DFT results

## rhombohedral Mg₂Sc₂O₅ (space group R3̄m)
r2SCAN+rVV10 results
E_form: -3.37 eV/atom

## Ti3Mo2SiC4 (space group P63/mmc)
r²SCAN results
E_form: -0.68 eV/atom

## triclinic Ni₈Cu₃ZnGa₂Ge₅ (space group P1)
r²SCAN results
E_form: -0.22 eV/atom

## rhombohedral CeTbSe₃ (space group R3c)
r²SCAN results
E_form: -2.18 eV/atom

## tetragonal PdPtSe₂ (space group P4₂/m)
r2SCAN+rVV10 results
E_form: -0.37 eV/atom

## triclinic CuMg₃₀AlTi₈N₃₂ (space group P1)
r2SCANh results
E_form: -1.16 eV/atom

## tetragonal Ba2YCu3O6 (space group P4/mmm)
r²SCAN results
E_form: -2.13 eV/atom

## triclinic Sc₆HfNb₅O₂₄ (space group P1̄)
r²SCAN results
E_form: -3.35 eV/atom

## tetragonal BaIrAl (space group P4/nmm)
r2SCAN+rVV10 results
E_form: -0.57 eV/atom

## rock-salt HoSe (space group Fm3̄m)
r²SCAN results
E_form: -1.99 eV/atom

## chalcopyrite CdSiAs₂
HSE06+D3 results
E_form: -0.15 eV/atom
lab value: formation enthalpy -74.5 kJ/mol

## RhCdIn (space group Fddd)
r²SCAN results
E_form: -0.28 eV/atom

## GaCl3 (space group C2/m)
optB86b-vdW results
E_form: -1.25 eV/atom
lab value: formation enthalpy -525 kJ/mol (298 K, thermochemical tables)

## CsNb3Sn5 (space group P6/mmm)
r²SCAN results
E_form: -0.10 eV/atom

## tetragonal Ba₂HgTe₂ (space group P4/nmm)
r2SCAN+rVV10 results
E_form: -1.62 eV/atom

## orthorhombic PdO₂ (space group Pnnm)
r²SCAN results
E_form: -0.45 eV/atom